DFT results

compound & symmetry & measured & method & remark & volume per atom [Å³ per atom] \\
\hline
CdZn3SeTe3 & Cm & - & r²SCAN & - & 28.6 \\
3R-tantalum(IV) selenide & R3m, rhombohedral & TaSe2 (P63/mmc): volume 21.58 Å³/atom (diffraction) & r²SCAN+D3(BJ) & - & 22.1 \\
NiNb$_2$ & I4/mcm, tetragonal & - & MACE-MPA-0 (machine-learned potential) & - & 16.0 \\
AlFeKH$_6$ & C2, monoclinic & - & SevenNet-l3i5+D3(BJ) (machine-learned potential) & doubtful: it relaxed to a cell whose proportions differ from the given one's by over 8% & 10.0 \\
Cu$_6$SbAsSe$_8$ & Amm2, orthorhombic & - & r²SCAN & - & 22.3 \\
Co$_2$Mo$_2$W & I4mm, tetragonal & - & PBEsol & - & 13.4 \\
Ta5Ni & Cmmm & - & PBEsol & - & 16.5 \\
Zn$_3$BeSeS$_3$ & R3m, rhombohedral & - & HSE06 & - & 19.2 \\
Pt3Ag5 & Cmmm & - & HSE06 & - & 16.5 \\
PuRu & Pm-3m & volume 19.03 Å³/atom (diffraction) & PBEsol & doubtful & 18.3 \\
rocksalt calcium monoselenide & Fm-3m, cubic & - & r²SCANh & - & 26.2 \\
RbF$_2$ & I4/mmm, tetragonal & - & r²SCAN+SOC & - & 18.6 \\
Mg$_3$Te$_2$Se & Immm, orthorhombic & - & HSE12 & - & 24.1 \\
PbY$_6$GeC$_2$ & Fm-3m, cubic & - & PET-MAD-S 1.6 (machine-learned potential) & - & 23.0 \\
InZnRhSr & R3m, rhombohedral & - & r²SCAN & - & 24.3 \\
Zn$_2$Si$_2$Bi$_3$P & P1, triclinic & - & SG4 & - & 26.6 \\
PtTmP & P-6m2, hexagonal & - & PBEsol & - & 18.6 \\
InZnAuBa & R3m, rhombohedral & - & PET-MAD-S 1.6 (machine-learned potential) & - & 27.7 \\
Cu₂ThBa₂S₅ & No. 12 & volume 23.49 Å³/atom (100 K, diffraction) & PET-MAD-S 1.6 (machine-learned potential) & - & 24.0 \\
LiFrTe & P4/nmm, tetragonal & - & PBEsol & - & 34.9 \\
Ga$_4$InP$_4$As & R3m, rhombohedral & - & HSE06 & - & 21.9 \\
Zr$_2$N$_2$S & P-3m1, trigonal & volume 14.43 Å³/atom (diffraction) & HISS & - & 14.3 \\
Hg$_6$S$_5$Se & Cm, monoclinic & - & r²SCAN & - & 26.8 \\
monoclinic copper germanium sulphide & Cc, monoclinic & - & SevenNet-0+D3(BJ) (machine-learned potential) & - & 18.0 \\
Cs2SrZn2S4 & C2/m & - & PBEsol & - & 27.0 \\
FeMn & R-3m, rhombohedral & - & MEAM (force field) & - & 12.0 \\
ordered CuInTe₀.₅Se₀.₅S & P1 & - & B3LYP+SOC & - & 25.9 \\
Al$_8$As$_3$PSb$_4$ & R-3m, rhombohedral & - & PBEsol & - & 20.2 \\
Co$_3$W$_2$ & Fdd2, orthorhombic & - & PBEsol & - & 12.2 \\
Zn$_4$AgBa$_5$ & P4/mmm, tetragonal & - & PET-OMAD-S (machine-learned potential) & - & 32.0 \\
Fe$_2$VTaP$_2$ & Pmn2$_1$, orthorhombic & - & PET-OMat-S (machine-learned potential) & - & 12.1 \\
Rb2VF2Br4 & I4/mmm & - & MACE-MPA-0 (machine-learned potential) & - & 32.9 \\